DFT results

- HgSnBi2 (space group I-42d, #122): PET-OMat-S (machine-learned potential) volume 40 Å³/atom
- Pt5Au (space group P4/mmm, #123), +1.2% biaxial strain in the (001) plane: HSE06 volume 16 Å³/atom
- H3F2 (space group P1, #1), at 4.5 GPa: vdW-DF-cx volume 8 Å³/atom
- Cu2CdSiSTe2Se (space group Cm, #8): PET-OMAD-S (machine-learned potential) volume 24 Å³/atom
- Ba3MgO4 (space group Pm-3m, #221): LDA volume 18 Å³/atom
- AgAuAl2Se4 (space group I-4, #82): PET-OMAD-S (machine-learned potential) volume 24 Å³/atom
- Li2RhGa (space group F-43m): PBEsol volume 13 Å³/atom; vs lab value: volume 13.72 Å³/atom (diffraction)
- Si4GeSn3 (space group Pmm2), +0.8% biaxial strain in the (010) plane: GFN1-xTB (tight binding) volume 26 Å³/atom
- Pd8TeS (space group P-4), -0.8% biaxial strain in the (001) plane: HSE06 volume 16 Å³/atom
- L21 Rh2CuSn: HSEsol+SOC volume 14 Å³/atom; vs lab value: volume 14.51 Å³/atom (diffraction)
- LaRuCoAs2 (space group I-4m2, #119): r²SCAN+SOC volume 18 Å³/atom
- Cd2SSe (space group R3m, #160): PET-MAD-S 1.6 (machine-learned potential) volume 27 Å³/atom
- MgHgBeS3 (space group Imm2), -4.5% biaxial strain in the (001) plane: HSE06 volume 20 Å³/atom
- YOH (space group R-3m): r²SCAN+D3(BJ) volume 13 Å³/atom
- BaHgF4 (space group P4/mmm, #123): SevenNet-0 (machine-learned potential) volume 18 Å³/atom
- Cs2HgClBr3 (space group Immm): LDA volume 35 Å³/atom